Simulation summary

rev-vdW-DF2 predicts that PbSiCSn (Pmm2) (-2% uniaxial strain along [010]) has a volume of 22.3 Å³/atom.
DFT-LDA gives Ta2Te3Se (P3m1, No. 156) a volume of 23.7 Å³/atom.
DFT-LDA gives SbGaPAs (R3m, No. 160) (remark: doubtful: it relaxed to a cell whose proportions differ from the given one's by over 8%) a volume of 26.0 Å³/atom.
DFT (PBE) predicts that Ge3Si (P3m1, No. 156) has a volume of 23.0 Å³/atom.
DFT (PBEsol) predicts that Ni2PI (R-3m, No. 166) has a volume of 15.6 Å³/atom.
DFT (PBEsol) gives cubic Laves phase Mg2La a volume of 27.3 Å³/atom. Experimentally, it has a volume of 28.27 Å³/atom (diffraction).
PET-OMAD-S (machine-learned potential) gives CdGa2As2 (Cmmm) a volume of 20.3 Å³/atom.
SevenNet-0 (machine-learned potential) gives yttrium orthoaluminate (I4/mcm, No. 140) a volume of 10.3 Å³/atom. Experimentally, YAlO3 (P63/mmc) has a volume of 12.34 Å³/atom (diffraction).
DFT (PBEsol) predicts that Al2PSb (R3m) has a volume of 24.6 Å³/atom.
MACE-MPA-0 (machine-learned potential) gives NdRu3Si2 (P6/mmm, No. 191) a volume of 16.8 Å³/atom.
DFT (PBEsol) predicts that Ga3AlN3Sb (Pmm2, No. 25) has a volume of 15.3 Å³/atom.
PET-MAD-S 1.6 (machine-learned potential) predicts that LiPtIn2 (Fm-3m, No. 225) has a volume of 17.5 Å³/atom.
PET-MAD-S 1.6 (machine-learned potential) gives In2GaSb3 (I-4m2, No. 119) a volume of 32.9 Å³/atom.
PBE+D3(BJ) gives WRe2SnTe8 (Pm, No. 6) (at 6 GPa) a volume of 22.9 Å³/atom.
GFN1-xTB (tight binding) predicts that InGa2BN4 (P3m1) has a volume of 11.9 Å³/atom.
PBE+D3(BJ) gives InGaSeS (P3m1, No. 156) a volume of 25.3 Å³/atom.
PET-MAD-S 1.6+D3(BJ) (machine-learned potential) predicts that potassium niobium oxide (Pm-3m, No. 221) has a volume of 12.7 Å³/atom. As measured, KNbO3 (P4mm) has a volume of 12.98 Å³/atom (diffraction).
PET-MAD-S 1.6 (machine-learned potential) gives rhombohedral Sb (R-3m) (+1% uniaxial strain along [11-20]) a volume of 31.8 Å³/atom. Experiment gives unstrained Sb (R-3m) a volume of 30.20 Å³/atom (diffraction).
DFT (PBE) predicts that Cd2ReC2 (Imm2) has a volume of 19.4 Å³/atom.
DFT (PBE) predicts that HfZrGe2O8 (I-4) (-2.25% biaxial strain in the (001) plane) has a volume of 10.4 Å³/atom.
DFT (PBE) gives NaLiTiCoO4 (Cm) a volume of 10.2 Å³/atom.
DFT (PBE) predicts that NdNi9Si2 (I4_1/amd, No. 141) has a volume of 12.4 Å³/atom.
DFT (PBEsol) gives Hf2CN (P4/mmm) a volume of 11.8 Å³/atom.
DFT (PBE) predicts that TiOSe (F-43m, No. 216) has a volume of 15.8 Å³/atom.
r2SCAN meta-GGA predicts that WMo3N4 (P-3m1) has a volume of 10.0 Å³/atom.
CHGNet 0.3.0 (machine-learned potential) gives spinel MgRh2O4 (Fd-3m) a volume of 11.6 Å³/atom. Measurements on it find a volume of 11.08 Å³/atom (diffraction).
PET-MAD-S 1.6 (machine-learned potential) predicts that Y2O3 (P42/mcm) has a volume of 16.0 Å³/atom. Measurements on Y2O3 (Ia-3) find a volume of 14.87 Å³/atom (diffraction).
PET-MAD-S 1.6 (machine-learned potential) predicts that Nb2Ru4CuAl3 (Amm2, No. 38) (+0.8% biaxial strain in the (010) plane) has a volume of 14.5 Å³/atom.
PET-MAD-S 1.6 (machine-learned potential) gives BaCaGa2Bi2 (P2/m, No. 10) (+1.2% uniaxial strain along [100]) a volume of 31.7 Å³/atom.
r2SCAN meta-GGA predicts that CdIn4As4S (R3m) has a volume of 28.0 Å³/atom.
PET-OMat-S (machine-learned potential) gives In2GaAlSb4 (Fmm2) a volume of 33.2 Å³/atom.
PBE+D3(BJ) gives InGa7Se7S (P3m1, No. 156) a volume of 24.7 Å³/atom.